Calculated properties

Formula	Space group	Case	experimental value	Theory	Remark	Result
TaRu3	P-6m2, #187	-	-	r2SCAN+DMFT at 600 K with a fixed double counting, paramagnetic	-	paramagnet's gap by DMFT 0.0 eV; mass enhancement by DMFT 1.13; instantaneous local moment by DMFT 1.556 μB; lasting local moment by DMFT 0.09 μB
K2PdF5	P4/mmm, #123	double counting: following, kelvin: 600	-	PBEsol+DMFT at 600 K, paramagnetic	-	paramagnet's gap by DMFT 0.5 eV; paramagnet's largest lasting local moment along one axis by DMFT 0.85 μB; largest instantaneous local moment along one axis by DMFT 1.16 μB
HfNbInC	P-3m1, #164	-	-	r2SCAN+DMFT at 600 K with a fixed double counting, paramagnetic	-	paramagnet's gap by DMFT 0.0 eV; mass enhancement by DMFT 1.05; electronic heat capacity coefficient γ by DMFT, per formula unit 2.5 mJ/(mol K²); largest instantaneous local moment along one axis by DMFT 1.69 μB; paramagnet's largest lasting local moment along one axis by DMFT 0.07 μB
antiperovskite Ti3InC	Pm-3m	-	-	r2SCAN+DMFT at 600 K with a fixed double counting, paramagnetic	-	paramagnet's gap by DMFT 0.0 eV; mass enhancement by DMFT 1.25
L10-ordered MnGa	-	-	-	r2SCAN+DMFT at 600 K with a fixed double counting, paramagnetic	-	paramagnet's gap by DMFT 0.0 eV; largest instantaneous local moment along one axis by DMFT 3.19 μB; paramagnet's largest lasting local moment along one axis by DMFT 2.85 μB
LaNiIrO6	P1, #1	double counting: following, bands: pbesol, kelvin: 600	-	PBEsol+DMFT at 600 K, paramagnetic	-	paramagnet's gap by DMFT 0.0 eV; lasting local moment by DMFT 1.54 μB; instantaneous local moment by DMFT 1.722 μB
Ti3SnO	Pm-3m	j: 0.0, double counting: fixed, bands: r2scan, kelvin: 600	-	r2SCAN+DMFT at 600 K with J = 0 eV and a fixed double counting, paramagnetic	-	paramagnet's gap by DMFT 0.0 eV; mass enhancement by DMFT 1.29; electronic heat capacity coefficient γ by DMFT, per formula unit 30.6 mJ/(mol K²); paramagnet's largest lasting local moment along one axis by DMFT 0.22 μB; largest instantaneous local moment along one axis by DMFT 1.451 μB
Y2Pd12Ge7	P-3	-	-	PBEsol+DMFT at 600 K with a fixed double counting, paramagnetic	-	paramagnet's gap by DMFT 0.0 eV; mass enhancement by DMFT 1.02; electronic heat capacity coefficient γ by DMFT, per formula unit 14.1 mJ/(mol K²); largest instantaneous local moment along one axis by DMFT 0.75 μB; paramagnet's largest lasting local moment along one axis by DMFT 0.02 μB
Cu2CoSiO5	C2/m, #12	double counting: fixed, bands: pbesol, kelvin: 600	-	PBEsol+DMFT at 600 K with a fixed double counting, paramagnetic	-	paramagnet's gap by DMFT 2.12 eV; paramagnet's largest lasting local moment along one axis by DMFT 2.83 μB; largest instantaneous local moment along one axis by DMFT 2.86 μB
Mn12Ge5	R32, #155	-	-	r2SCAN+DMFT at 600 K with a fixed double counting, paramagnetic	-	paramagnet's gap by DMFT 0.0 eV; largest instantaneous local moment along one axis by DMFT 3.54 μB; paramagnet's largest lasting local moment along one axis by DMFT 3.31 μB
Mn5B6	Cmmm, #65	u: 6.0, double counting: fixed, bands: pbesol, kelvin: 300	-	PBEsol+DMFT at 300 K with U = 6 eV and a fixed double counting, paramagnetic	-	paramagnet's gap by DMFT 0.0 eV; paramagnet's largest lasting local moment along one axis by DMFT 1.43 μB; largest instantaneous local moment along one axis by DMFT 2.36 μB
Hf2Ti3Ga4	P21/c	-	-	PBEsol+DMFT at 600 K with a fixed double counting, paramagnetic	-	paramagnet's gap by DMFT 0.0 eV; mass enhancement by DMFT 1.31; electronic heat capacity coefficient γ by DMFT, per formula unit 30.2 mJ/(mol K²); instantaneous local moment by DMFT 1.674 μB; lasting local moment by DMFT 0.53 μB
κ-Co3AlC	Pm-3m, #221	-	-	PBEsol+DMFT at 600 K with a fixed double counting, paramagnetic	-	paramagnet's gap by DMFT 0.0 eV; mass enhancement by DMFT 1.66; electronic heat capacity coefficient γ by DMFT, per formula unit 9.6 mJ/(mol K²); instantaneous local moment by DMFT 1.434 μB; lasting local moment by DMFT 0.25 μB
Fe6Ga2B	Fm-3m, #225	double counting: fixed, bands: pbesol, kelvin: 600	-	PBEsol+DMFT at 600 K with a fixed double counting, paramagnetic	-	paramagnet's gap by DMFT 0.0 eV; mass enhancement by DMFT 3.31; electronic heat capacity coefficient γ by DMFT, per formula unit 235.7 mJ/(mol K²); paramagnet's largest lasting local moment along one axis by DMFT 1.41 μB; largest instantaneous local moment along one axis by DMFT 2.16 μB
NiCd	Fd-3m, #227	-	-	PBEsol+DMFT at 600 K with a fixed double counting, paramagnetic	-	paramagnet's gap by DMFT 0.0 eV; mass enhancement by DMFT 1.59; electronic heat capacity coefficient γ by DMFT, per formula unit 6.7 mJ/(mol K²); largest instantaneous local moment along one axis by DMFT 0.97 μB; paramagnet's largest lasting local moment along one axis by DMFT 0.19 μB
Hf2NiAl3	R-3m	-	-	r2SCAN+DMFT at 600 K with a fixed double counting, paramagnetic	-	paramagnet's gap by DMFT 0.0 eV; mass enhancement by DMFT 1.05; electronic heat capacity coefficient γ by DMFT, per formula unit 9.3 mJ/(mol K²); largest instantaneous local moment along one axis by DMFT 1.00 μB; paramagnet's largest lasting local moment along one axis by DMFT 0.07 μB
Fe3Co4In	P4/mmm, #123	-	-	r2SCAN+DMFT at 600 K with a fixed double counting, paramagnetic	-	paramagnet's gap by DMFT 0.0 eV; largest instantaneous local moment along one axis by DMFT 2.76 μB; paramagnet's largest lasting local moment along one axis by DMFT 2.55 μB
FeGa6Si2	P-62m, #189	-	-	r2SCAN+DMFT at 600 K with a fixed double counting, paramagnetic	-	paramagnet's gap by DMFT 0.0 eV; mass enhancement by DMFT 1.38
Ni2Pd3	C2/c, #15	u: 6.8, double counting: fixed, bands: pbesol, kelvin: 600	-	PBEsol+DMFT at 600 K with U = 6.8 eV and a fixed double counting, paramagnetic	-	paramagnet's gap by DMFT 0.0 eV; mass enhancement by DMFT 2.18; electronic heat capacity coefficient γ by DMFT, per formula unit 78.9 mJ/(mol K²); paramagnet's largest lasting local moment along one axis by DMFT 0.64 μB; largest instantaneous local moment along one axis by DMFT 1.07 μB
Mn2ZnN	Cmcm, #63	-	-	r2SCAN+DMFT at 600 K with a fixed double counting, paramagnetic	-	paramagnet's gap by DMFT 0.0 eV; largest instantaneous local moment along one axis by DMFT 3.17 μB; paramagnet's largest lasting local moment along one axis by DMFT 2.77 μB
LuFe4B	P6/mmm, #191	-	-	PBEsol+DMFT at 600 K with a fixed double counting, paramagnetic	-	paramagnet's gap by DMFT 0.0 eV; mass enhancement by DMFT 3.02; electronic heat capacity coefficient γ by DMFT, per formula unit 141.4 mJ/(mol K²); largest instantaneous local moment along one axis by DMFT 2.28 μB; paramagnet's largest lasting local moment along one axis by DMFT 1.61 μB
LaFe4P12	Im-3, #204	-	band gap = 0 eV (a metal, no gap)	r2SCAN+DMFT at 600 K with a fixed double counting, paramagnetic	-	paramagnet's gap by DMFT 0.0 eV; mass enhancement by DMFT 1.16; instantaneous local moment by DMFT 1.518 μB
Co4Ga3Ge	R3	-	-	PBEsol+DMFT at 600 K with a fixed double counting, paramagnetic	-	paramagnet's gap by DMFT 0.0 eV; mass enhancement by DMFT 1.60; electronic heat capacity coefficient γ by DMFT, per formula unit 31.9 mJ/(mol K²); largest instantaneous local moment along one axis by DMFT 1.41 μB; paramagnet's largest lasting local moment along one axis by DMFT 0.34 μB
Ni5Sb2	C2/m, #12	-	-	PBEsol+DMFT at 600 K with a fixed double counting, paramagnetic	-	paramagnet's gap by DMFT 0.0 eV; mass enhancement by DMFT 1.45; electronic heat capacity coefficient γ by DMFT, per formula unit 18.6 mJ/(mol K²); largest instantaneous local moment along one axis by DMFT 0.97 μB; paramagnet's largest lasting local moment along one axis by DMFT 0.10 μB
FeCo4In5	P4/mmm, #123	-	-	PBEsol+DMFT at 600 K with a fixed double counting, paramagnetic	-	paramagnet's gap by DMFT 0.0 eV; largest instantaneous local moment along one axis by DMFT 2.41 μB; lasting local moment by DMFT 2.05 μB
Ta4Nb2C5	C2/m, #12	-	-	r2SCAN+DMFT at 600 K with a fixed double counting, paramagnetic	-	paramagnet's gap by DMFT 0.0 eV; mass enhancement by DMFT 1.03; instantaneous local moment by DMFT 1.649 μB
ZrFe6Ge6	P6/mmm, #191	-	-	PBEsol+DMFT at 600 K with a fixed double counting, paramagnetic	-	paramagnet's gap by DMFT 0.0 eV; mass enhancement by DMFT 2.81; electronic heat capacity coefficient γ by DMFT, per formula unit 224.2 mJ/(mol K²); largest instantaneous local moment along one axis by DMFT 2.04 μB; paramagnet's largest lasting local moment along one axis by DMFT 1.20 μB
Y4Ni2Zn3	Cmmm, #65	double counting: fixed, bands: r2scan, kelvin: 600	-	r2SCAN+DMFT at 600 K with a fixed double counting, paramagnetic	-	paramagnet's gap by DMFT 0.0 eV; mass enhancement by DMFT 1.03; electronic heat capacity coefficient γ by DMFT, per formula unit 14.6 mJ/(mol K²); paramagnet's largest lasting local moment along one axis by DMFT 0.03 μB; largest instantaneous local moment along one axis by DMFT 0.95 μB
Sc6Ni2In	Immm, #71	-	-	PBEsol+DMFT at 600 K with a fixed double counting, paramagnetic	-	paramagnet's gap by DMFT 0.0 eV; mass enhancement by DMFT 1.02; electronic heat capacity coefficient γ by DMFT, per formula unit 25.2 mJ/(mol K²); largest instantaneous local moment along one axis by DMFT 1.02 μB; paramagnet's largest lasting local moment along one axis by DMFT 0.02 μB
Dy2Mo2O7	Fd-3m, #227	u: 3.4, double counting: following, bands: pbesol, kelvin: 600	Dy2Mo2O7 (Fd-3m): band gap = 0.17 eV (single crystal, 10 K, optical conductivity)	PBEsol+DMFT at 600 K with U = 3.4 eV, paramagnetic	4f levels left out; 4f moments left out	paramagnet's gap by DMFT 0.0 eV; mass enhancement by DMFT 3.95; electronic heat capacity coefficient γ by DMFT, per formula unit 123.3 mJ/(mol K²); paramagnet's largest lasting local moment along one axis by DMFT 1.66 μB; largest instantaneous local moment along one axis by DMFT 2.14 μB
MnCo3	Pmmn, #59	-	-	r2SCAN+DMFT at 600 K with a fixed double counting, paramagnetic	-	paramagnet's gap by DMFT 0.0 eV; largest instantaneous local moment along one axis by DMFT 3.10 μB; lasting local moment by DMFT 2.61 μB
Hf3VMn8	P3m1, #156	-	-	PBEsol+DMFT at 600 K with a fixed double counting, paramagnetic	-	paramagnet's gap by DMFT 0.0 eV; mass enhancement by DMFT 2.76; electronic heat capacity coefficient γ by DMFT, per formula unit 162.4 mJ/(mol K²); largest instantaneous local moment along one axis by DMFT 2.60 μB; paramagnet's largest lasting local moment along one axis by DMFT 1.58 μB